First-principles data

[LDA] ZrSiO4 in I4_1/amd, #141: calculated bandgap = 4.54 eV; vs experiment: band gap = 6.5 eV (body-centred tetragonal, approximate)
[LDA] TiGeSi in Fdd2, #43, +3.6% shear strain between [100] and [001]: calculated bandgap = 0.00 eV
[PBE0] BaSrTi2O6 in Fm-3m, #225: calculated bandgap = 3.91 eV; vs experiment: Ba0.5Sr0.5TiO3 (alloy, Pm-3m): optical gap = 3.2 eV (film, spin-coated at 8000 rpm on Si(100), annealed 850 C, reflectance Tauc plot)
[HSE06@PBE] In3AlO6 in R3, -1.6% biaxial strain in the (0001) plane: calculated bandgap = 3.66 eV
[PBE+SOC] CsCdF3 in Pm-3m, #221: calculated bandgap = 3.48 eV
[PBE0@PBE] MgZnO2 in R3m, #160, at 0.5 GPa: calculated bandgap = 4.20 eV; vs experiment: Mg0.5Zn0.5O (alloy): band gap = 4.5 eV (film)
[HSEsol] Pb2SnTiO6 in P4mm, #99, -4.5% biaxial strain in the (001) plane: calculated bandgap = 2.88 eV
[LDA] TiHfCN in P4/mmm, #123, +1.5% biaxial strain in the (001) plane, other dimensions held: calculated bandgap = 0.00 eV
[LDA] hexagonal diamond Si in P6_3/mmc, #194: calculated bandgap = 0.35 eV; vs experiment: band gap = 1.2 eV (4-layer polytype, optical transmission)
[B3LYP] beta-Li3Sb, +1.2% biaxial strain in the (111) plane: calculated bandgap = 1.63 eV; vs experiment: unstrained Li3Sb (β, Fm-3m): band gap = 1.25 eV
[PBE] InGaMgO4 in R3m, #160, -3% biaxial strain in the (0001) plane: calculated bandgap = 2.32 eV
[HSE06@PBE] KLaHf2O6 in Amm2, #38, started as Cm: calculated bandgap = 5.57 eV
[HSE06@PBE] WMoSe4, two-dimensional structure, +2.4% biaxial strain in its plane (remark: doubtful: the step to a band edge, which was taken from another method's bands, may not hold here): calculated bandgap = 1.88 eV
[HSE06] SnGeSe2, two-dimensional structure (remark: doubtful: the k-points may have missed a band edge, or a crossing of bands): calculated bandgap = 1.51 eV
[PBE+D3(BJ)] InAlAsSb in Pm, #6, +2.25% uniaxial strain along [100], other dimensions held: calculated bandgap = 0.00 eV
[HSE06] In3GaN4 in Pm, #6: calculated bandgap = 0.88 eV